[hybrid DFT (HSE06)] NaCl-type NaI: calculated minimum direct band gap = 4.78 eV; vs experiment: band gap = 5.89 eV
[DFT (PBEsol)] SrWN3 in P1, No. 1: calculated minimum direct band gap = 1.23 eV, calculated band gap with SOC = 0.99 eV
[r²SCAN+rVV10] KLiCdSe2 in P3m1, No. 156: calculated minimum direct band gap = 1.59 eV
[hybrid DFT (HSE06)] SrGeO3 in Pm-3m: calculated minimum direct band gap = 2.73 eV; vs experiment: smallest direct gap = 3.5 eV (cubic perovskite)
[hybrid DFT (HSE06)] YInS2 in P-3m1, No. 164: calculated minimum direct band gap = 2.24 eV
[hybrid DFT (HSE06)] MgAl2O4 spinel: calculated minimum direct band gap = 7.19 eV
[hybrid DFT (HSE06)] CuAlBr4 in P-42c, No. 112: calculated minimum direct band gap = 4.12 eV; vs experiment: optical gap = 4.39 eV (powder, diffuse reflectance onset)
[r²SCAN+rVV10] Ba2NH in R-3m, No. 166: calculated minimum direct band gap = 1.55 eV
[hybrid DFT (HSE06)] SiTe2 in I-42d, No. 122: calculated minimum direct band gap = 2.14 eV
[DFT (PBEsol)] SrBrCl in P4/nmm, No. 129: calculated minimum direct band gap = 4.41 eV
[hybrid DFT (HSE06)] ScGe2F7 in C2, No. 5: calculated minimum direct band gap = 6.12 eV
[DFT (r2SCAN)] RbNa2LuF6 in P42, No. 77: calculated minimum direct band gap = 6.40 eV
[hybrid DFT (HSE06)] K2ZrO3 in C2/m: calculated minimum direct band gap = 5.80 eV
[hybrid DFT (HSE06)] LiCuTa2O6 in R3, No. 146: calculated minimum direct band gap = 2.74 eV, crystal density = 8.11 g cm⁻³, E_compound − E_competing phases = 41 meV/atom
[hybrid DFT (HSE06)] BaAg2GeSe4 in I222, No. 23: calculated minimum direct band gap = 0.92 eV; vs experiment: band gap = 1.57 eV (orthorhombic)
[hybrid DFT (HSE06)] GeCN2 in P2/c, No. 13: calculated minimum direct band gap = 2.86 eV
[hybrid DFT (HSE06)] Cs2VSbO6 in P21/m, No. 11: calculated minimum direct band gap = 4.44 eV
[hybrid DFT (HSE06)] K2UZrO6 in Fm-3m, No. 225: calculated minimum direct band gap = 3.87 eV
[r²SCAN+rVV10] Li3TaO4 in C2/m, No. 12: calculated minimum direct band gap = 5.48 eV; vs experiment: Li3TaO4 (alloy, Fm-3m): smallest direct gap = 4.95 eV (diffuse reflectance)
[DFT (PBEsol)] Bi2HgSe2Br4 in P21/c, No. 14: calculated minimum direct band gap = 1.82 eV
[hybrid DFT (HSE06)] Ba2Mg2SnN4 in Ibam, No. 72: calculated minimum direct band gap = 2.69 eV
[hybrid DFT (HSE06)] LiNbO3-type MgSnO3: calculated minimum direct band gap = 4.36 eV, crystal density = 5.73 g cm⁻³, E_compound − E_competing phases = 13 meV/atom
[hybrid DFT (HSE06)] Mn3As2 in Ibam, No. 72: calculated minimum direct band gap = 1.61 eV
[hybrid DFT (HSE06)] ThGeTe4 in Cmc21, No. 36: calculated minimum direct band gap = 1.25 eV
[hybrid DFT (HSE06)] CsZnPS4 in P21, No. 4: calculated minimum direct band gap = 3.21 eV
[DFT (LDA)] RbBiTi2O6 in Imm2, No. 44: calculated minimum direct band gap = 2.58 eV
[hybrid DFT (HSE06)] HgV2TeO8 in P-4, No. 81: calculated minimum direct band gap = 3.87 eV
[DFT (r2SCAN)] PbYO2Cl in I4mm, No. 107: calculated minimum direct band gap = 3.83 eV
[hybrid DFT (HSE06)] MgTi2Ir2Sn2 in I-42d, No. 122: calculated minimum direct band gap = 1.67 eV
[DFT (r2SCAN)] Ca5Si2N6 in C2/m: calculated minimum direct band gap = 2.93 eV
[hybrid DFT (HSE06)] Cu3NbSe3S in R3m: calculated minimum direct band gap = 2.75 eV
[hybrid DFT (HSE06)] Li2SiF6 in P-3m1: calculated minimum direct band gap = 9.12 eV